C5H6Br2N2 (Cmce): calculated and measured properties

Volume
- calculated, r2SCAN+rVV10: 12.46 Å³/atom
- measured: 13.01 Å³/atom (293 K, diffraction)